## hexagonal K3Bi (space group #194), constrained to the K3Sb lattice
DFT (PBE) results
lowest optical phonon at the zone centre (negative if imaginary): 28.64 cm⁻¹

## monoclinic NiFe (space group #8), +2% isotropic strain within the (001) plane
MEAM (force field) results
volume: 11.7 Å³/atom
experimental value: unstrained NiFe (P4/mmm): volume = 11.49 Å³/atom (diffraction)

## CoNiSi2 (space group P21)
DFT (PBE) results
remark: doubtful: it includes the strain energy of another functional's geometry
formation energy: -0.45 eV/atom

## ordered In0.5Ga0.5Se, atomically thin sheet
HSEsol results
ionization potential: 6.46 eV

## B2 ScRu, +0.75% isotropic strain within the (001) plane
PW91 results
density of states within about 0.2 eV of the Fermi level: 0.951 states/eV per atom
mean Fermi velocity: 5.008 10⁵ m/s

## Cu2FeSnS4 (space group Fmm2), +1.5% biaxial strain in the (001) plane
DFT (PBE) results
magnetic moment: 0.00 μB/atom

## tetragonal Sr2MgWO6, +1% strain along [001], no Poisson relaxation
DFT-LDA results
calculated smallest direct gap: 3.047 eV
experimental value: unstrained Sr2MgWO6 (I4/m): band gap = 3.6 eV (powder, diffuse reflectance)

## tetragonal TiHfCN (space group #123)
AM05 results
density of states within about 0.2 eV of the Fermi level: 0.276 states/eV per atom
mean Fermi velocity: 7.017 10⁵ m/s

## monoclinic AlIn2Ga3N6 (space group #8), uniaxial strain ε = +1.5% along [100]
DFT-LDA results
hole mass (harmonic mean over directions): 0.377 m_e
energy relative to the unstrained cell: 2.032 meV/atom
uniaxial stress, positive in tension: 3.542 GPa

## InGaO3 II, -1% isotropic strain within the (0001) plane
DFT (PBEsol) results
remark: without LO-TO splitting
highest zone-center phonon: 646 cm-1

## BiSbSeTe2, sheet, +3% uniaxial strain along a shortest lattice vector, other dimensions held
DFT (r2SCAN) results
calculated band gap: 0.79 eV

## AlTaO4 (space group I41md)
LAK results
remark: doubtful: it includes the strain energy of another functional's geometry
energy relative to the Pbcn structure: 45.86 meV/atom

## trirutile CoTa2O6, uniaxial strain ε = +1.5% along [100]
MACE-MPA-0 (machine-learned potential) results
energy relative to the unstrained cell: 1.054 meV/atom
uniaxial stress, positive in tension: 1.928 GPa

## CsCl-type YAu
AM05 results
bulk modulus: 104 GPa

## hexagonal Co2Si (space group #194), at 3 GPa
DFT (PBE) results
volume: 10.6 Å³/atom
experimental value: Co2Si (Pnma) at ambient pressure: volume = 10.89 Å³/atom (diffraction)

## body-centered tetragonal C
DFT-LDA results
bulk modulus: 434 GPa
experimental value: C (diamond, Fd-3m): bulk modulus = 442 GPa (ultrasonic measurement)

## monoclinic ordered Sn0.75Ge0.25O2 (space group #3), +2% strain along [010], no Poisson relaxation
rSCAN results
calculated band gap: 1.82 eV

## rhombohedral ordered AlP0.5As0.5 (space group #160)
PW91 results
remark: doubtful: it includes the strain energy of another functional's geometry
formation energy: -0.59 eV/atom

## orthorhombic PtSi2C2Sn (space group #44)
DFT (PBE) results
density: 7.586 g/cm³
mean distance to the nearest neighbour: 2.009 Å
lattice constant a: 3.069 Å
lattice constant b: 3.230 Å
lattice constant c: 17.40 Å
mean distance from the Pt site to its 2 nearest neighbours: 2.381 Å

## triclinic Ga4PAsSb2 (space group #1), ordered P1 structure with 58% unlike-atom pairs
SevenNet-l3i5 (machine-learned potential) results
bulk modulus: 52 GPa

## TiTaCo6 (space group P4/mmm)
DFT (PBE) results
density of states within about 0.2 eV of the Fermi level: 1.051 states/eV per atom

## L12 Pd3Au
PET-OMAD-S (machine-learned potential) results
remark: without LO-TO splitting
highest zone-center phonon: 209 cm-1

## orthorhombic ordered Sn0.5Si0.5O2 (space group #65), +1.6% isotropic strain within the (100) plane
rigid-ion Morse (force field) results
volume: 10.3 Å³/atom

## SnS2 (space group I-42d)
PBE+D3 results
formation energy: -0.33 eV/atom
experimental value: SnS2 (P-3m1): formation enthalpy = -167.4 kJ/mol (298 K)